Calculated properties

Q: What does r2SCAN meta-GGA give for NH4BPO4F (P213, no. 198)?
A: The volume is 9.2 Å³ per atom.
Experiment gives it a volume of 9.11 Å³/atom (293 K, diffraction).